Crystal, Symmetry, System, Functional, Formation energy per atom [eV/atom], measured
Na3LiWO5, P-1, -, DFT-r2SCAN, -2.23, -
Y6AgS4, "C2/m, #12", -, DFT-r2SCAN, -1.66, -
AgMg2AlSe4, I-42m, -, DFT-r2SCAN, -1.11, -
Zn4MnIn2Te8, "I-4m2, #119", -, r²SCAN+rVV10, -0.49, -
MnHf7Zr8O32, "Fmm2, #42", -, DFT-r2SCAN, -3.60, -
AgBiTe, C2/m, -, r²SCAN+rVV10, 0.01, -
Lu2CoGa3, "P-3m1, #164", -, DFT-r2SCAN, -0.58, -
ZrRh2Au, "P4/mmm, #123", -, DFT-r2SCAN, -0.72, -
In5Si, "Cmmm, #65", -, DFT-r2SCAN, 0.18, -
Sr2H3I, "P-3m1, #164", -, r²SCAN+rVV10, -1.04, -
La16Bi15AlO48, "R3, #146", -, B3LYP, -2.47, -
tetragonal strontium nickel molybdate, -, -, r²SCAN+U+rVV10, -2.51, "formation enthalpy = -2418 kJ/mol (powder, 298.15 K, drop solution calorimetry)"
TiCo4Ga3, Im-3m, -, DFT-r2SCAN, -0.30, -
wurtzite-derived Zn2PN3, -, -, DFT-HSE06, -0.47, -
ThCu3, "Cmcm, #63", -, DFT-r2SCAN, -0.15, -
Ho2Rh3Ga, "R-3m, #166", -, DFT-r2SCAN, -0.95, -
β-mercury sulfide, -, -, r²SCAN+rVV10, -0.20, "formation enthalpy = -53.97 kJ/mol (black, 298.16 K)"
indium monoselenide (InSe), "Pnnm, #58", -, r²SCAN+rVV10, -0.64, InSe (R3m): formation enthalpy = -118 kJ/mol (at 298 K)
ZrTaOs, Imma, -, DFT-r2SCAN, -0.45, -
HfCoSn, P-62c, no spin, DFT-r2SCAN, -0.36, -
Na6Sr18FeRu5O36, "P-3, #147", -, DFT-r2SCAN, -2.44, -
iron(II) oxide (FeO), "C2/m, #12", -, DFT-HSE06, -1.53, "FeO (wustite, Fm-3m): formation enthalpy = -272 kJ/mol (298 K)"
ordered Sr0.8Ca0.2Cl2, "Immm, #71", -, DFT-HSE06, -2.64, -
ZrNbN, "P4/nmm, #129", -, DFT-r2SCAN, -1.26, -